First-principles data

Crystal & Symmetry & System & Functional & Remark & Result & experiment \\
\hline
Al1 B2 N3 & P$\bar{3}$m1 & - & PBE+D3(BJ) & - & lattice constant a 2.701 Å; lattice constant c 20.57 Å; density 2.315 g/cm³; mean distance to the nearest neighbour 1.591 Å & - \\
Co1 Ta1 & P$\bar{6}$m2 & - & DFT (PBEsol) & - & density of states within about 0.2 eV of the Fermi level 1.409 states/eV per atom; mean Fermi velocity 2.784 10⁵ m/s; spin polarisation near the Fermi level -16.61 %; largest spin moment on one atom 0.703 μB & - \\
rhombohedral BiFeO$_{3}$ & R3c & (0001) in-plane biaxial strain of -1.5% & DFT (PBE) & - & volume 12.5 Å³ per atom & unstrained BiFeO3 (R3c): volume = 12.48 Å³/atom (diffraction) \\
Pb1 Se1 Sn1 Te1 & P4/mmm & uniaxial [001] strain of +3% & PET-OMAD-S (machine-learned potential) & - & energy relative to the unstrained cell 8.983 meV/atom; uniaxial stress, positive in tension 3.020 GPa & - \\
FeNiPBr & P3m1 & - & DFT-LDA & - & density of states within about 0.2 eV of the Fermi level 0.853 states/eV per atom; mean Fermi velocity 1.643 10⁵ m/s; spin polarisation near the Fermi level -40.75 %; largest spin moment on one atom 0.319 μB & - \\
CuGaSe2 & P4/mmm & - & DFT (PBEsol) & doubtful: it includes the strain energy of another functional's geometry & formation energy -0.25 eV per atom & CuGaSe2 (I-42d): formation enthalpy = -316.6 kJ/mol \\
Ir1 Si1 & F$\bar{4}$3m & at p = 12 GPa & DFT (PBEsol) & - & lattice constant a 5.181 Å; density 10.52 g/cm³; mean distance to the nearest neighbour 2.243 Å; mean distance from the Ir site to its 4 nearest neighbours 2.243 Å & Ir1 Si1 (Pnma) at ambient pressure: density = 13.065 g/cm³ (X-ray) \\
Ge3Si & P3m1 & +0.75% biaxial strain in the (0001) plane & PBE0 & - & computed band gap 1.40 eV & - \\
BiSb3Si4O14 & R-3m & - & PW91 & - & computed smallest direct gap 2.422 eV & - \\
B2 Fe1 Pd1 & Pmc2$_{1}$ & - & SevenNet-l3i5 (machine-learned potential) & doubtful: it relaxed to a cell whose proportions differ from the given one's by over 8%; without LO-TO splitting & highest zone-center phonon 819 cm⁻¹ & - \\
Cr1 Mg4 Zn9 & C2/m & - & DFT (PBE) & - & largest spin moment on one atom 2.440 μB & - \\
Nb1 P1 & I4$_{1}$md & - & DFT (PBE) & without LO-TO splitting & highest zone-center phonon 382 cm⁻¹ & highest zone-centre phonon = 391 cm⁻¹ (single crystal, Raman at room temperature) \\
La1 Si4 Ti3 & Pm & biaxially strained by -3.6% in the (010) plane, cell otherwise fixed & r2SCAN meta-GGA & - & density of states within about 0.2 eV of the Fermi level 0.536 states/eV per atom; energy relative to the unstrained cell 37.97 meV/atom; mean in-plane stress, positive in tension -10.09 GPa & - \\
ZnCl2 & R-3m & - & r2SCAN+D3(BJ) & - & computed smallest direct gap 5.003 eV & - \\
Cu1 Li2 O2 Tl1 & I4mm & - & DFT (PBEsol) & - & volume 12.4 Å³ per atom & - \\
Co1 Cu1 P1 Sb1 & P3m1 & (11$\bar{2}$0) in-plane biaxial strain of +2% & DFT (PBE) & - & density of states within about 0.2 eV of the Fermi level 0.542 states/eV per atom; mean Fermi velocity 4.948 10⁵ m/s; energy relative to the unstrained cell 4.987 meV/atom; mean in-plane stress, positive in tension 2.550 GPa & - \\
In3Al2P5 & R3m & +1.6% uniaxial strain along [0001] & MACE-MPA-0 (machine-learned potential) & - & volume 24.3 Å³ per atom & - \\
MoV3O8 & Cm & at 9 GPa & SevenNet-0 (machine-learned potential) & - & volume 11.8 Å³ per atom & - \\
Pt3PdGeSi3 & Pm & +2% uniaxial strain along [100], other dimensions held & DFT-LDA & - & computed band gap 0.00 eV & - \\
γ-TiH & P4$_{2}$/mmc & (001) in-plane biaxial strain of -1.5% & DFT (PBE) & without LO-TO splitting & highest zone-center phonon 1445 cm⁻¹ & - \\
Cu1 Sb1 Te2 & R3m & at p = 4 GPa & DFT-LDA & - & density of states within about 0.2 eV of the Fermi level 0.552 states/eV per atom; mean Fermi velocity 6.652 10⁵ m/s & - \\
La1 Nb1 O6 Pb2 & C2/m & - & SCAN & doubtful: it includes the strain energy of another functional's geometry & formation energy -2.45 eV per atom & - \\
Si4 Ta1 Ti3 & Pmmm & uniaxial [100] strain of +3% & DFT (PBEsol) & - & volume 14.6 Å³ per atom & - \\
hexagonal perovskite RbNiCl$_{3}$ & - & - & DFT (PBE) & - & volume 26.1 Å³ per atom & volume = 24.74 Å³/atom (diffraction) \\
ordered Ga$_{0.5}$Al$_{0.5}$Sb & P3m1 & - & DFT (PBE) & without LO-TO splitting & highest zone-center phonon 305 cm⁻¹ & - \\
Ba1 C1 Se1 Sn1 & R3m & at p = 2 GPa & optB88-vdW & - & mean Fermi velocity 2.100 10⁵ m/s & - \\
Si2CGe & Pmm2 & - & DFT-LDA & - & formation energy 0.39 eV per atom & - \\
AlB2-type NbB$_{2}$ & - & - & DFT (PBE) & - & volume 9.2 Å³ per atom & - \\
Al1 In1 O5 Zn2 & P6$_{3}$/mmc & (0001) in-plane biaxial strain of +2% & DFT-LDA & - & volume 11.3 Å³ per atom & - \\
Heusler Co$_{2}$MnGa & Fm$\bar{3}$m & - & MACE-MPA-0 (machine-learned potential) & - & formation energy -0.26 eV per atom & formation enthalpy = -120 kJ/mol, or -0.312 eV/atom (powder, 298 K, high-temperature direct synthesis calorimetry) \\
Ba2 Co1 O6 W1 & Fm$\bar{3}$m & biaxially strained by +1.5% in the (001) plane, cell otherwise fixed & r2SCAN+rVV10 & doubtful: the cells may be in different spin or electronic states, so their differences needn't come from the stated change & density of states within about 0.2 eV of the Fermi level 0.316 states/eV per atom & - \\
Sr3Fe2O5I2 & I4/mmm & - & DFT (PBE) & doubtful: it includes the strain energy of another functional's geometry & formation energy -1.98 eV per atom & - \\